Mn2Co5Ni [P4/mmm] / DFT (PBEsol) (remark: doubtful) / cell volume per atom 10.2 Å³/atom
LiCl [P63mc] / DFT (LDA) / cell volume per atom 19.1 Å³/atom [measured: LiCl (Fm-3m): volume 17.00 Å³/atom (diffraction)]
C15 ZrFe2 / DFT (PBEsol) / cell volume per atom 13.9 Å³/atom [measured: volume 14.83 Å³/atom (diffraction)]
Mg3SeTe2 [Imm2] / DFT (LDA) / cell volume per atom 30.5 Å³/atom
CoNi3Al4 [P4/mmm], +1.5% biaxial strain in the (001) plane / PET-OMat-S (machine-learned potential) / cell volume per atom 12.1 Å³/atom
Mg4SeTe3 [Pmm2] / PBEsol+D3(BJ) / cell volume per atom 30.2 Å³/atom
TiSiC2 [P3m1], -1% biaxial strain in the (0001) plane / DFT (PBE) / cell volume per atom 11.7 Å³/atom
In2PI [P3m1], at 3 GPa / PBE+D3(BJ) / cell volume per atom 26.2 Å³/atom
Ti2Nb2Si3Ge [Pmm2] / PET-OMAD-S (machine-learned potential) (remark: doubtful: this method may have relaxed the cell to another structure than the given one) / cell volume per atom 15.5 Å³/atom
GeBiSb3Se7 [P3m1] / rev-vdW-DF2 / cell volume per atom 26.7 Å³/atom
CuAu-ordered GaAlAs2, +2% biaxial strain in the (001) plane / PET-OMat-S (machine-learned potential) / cell volume per atom 24.2 Å³/atom
HfMo2N3 [P63/mmc], +2% biaxial strain in the (11-20) plane / DFT (r2SCAN) / cell volume per atom 10.8 Å³/atom
ZrVW [Imma], +1.2% biaxial strain in the (010) plane / PET-OMAD-S (machine-learned potential) / cell volume per atom 17.2 Å³/atom
Ba2Zr2Ti3O12 [R-3] / DFT (PBEsol) / cell volume per atom 12.6 Å³/atom
TaNb3As2Bi2 [Cm], -4.5% biaxial strain in the (010) plane / PET-OMat-S (machine-learned potential) / cell volume per atom 19.7 Å³/atom
CoAgSi2 [Pmn21], at 1.5 GPa / MACE-MPA-0 (machine-learned potential) / cell volume per atom 14.0 Å³/atom
WS2 [P63/mmc], +4.5% uniaxial strain along [1-100] / LDA+SOC / cell volume per atom 17.6 Å³/atom [measured: unstrained WS2 (P63/mmc): volume 17.68 Å³/atom (diffraction)]
CuPt-ordered Ga2PAs / BLYP / cell volume per atom 23.9 Å³/atom
In2AlN3 [Cmc21], at 5 GPa / PBEsol+D3(BJ) / cell volume per atom 13.1 Å³/atom
NiAs-type NiTe [P63/mmc] / LAK / cell volume per atom 19.3 Å³/atom [measured: volume 18.15 Å³/atom (diffraction)]
CuPt-ordered InGaAs2 [R3m], -0.5% biaxial strain in the (0001) plane / PET-OMAD-S (machine-learned potential) / cell volume per atom 25.3 Å³/atom
Zn3SSe2 [P3m1], +1% uniaxial strain along [1-100] / Stillinger-Weber (force field) / cell volume per atom 21.9 Å³/atom
orthorhombic LaLuO3, -3% uniaxial strain along [010] / DFT (PBE) / cell volume per atom 14.5 Å³/atom
PbGe11 [P3m1] / DFT (r2SCAN) / cell volume per atom 24.2 Å³/atom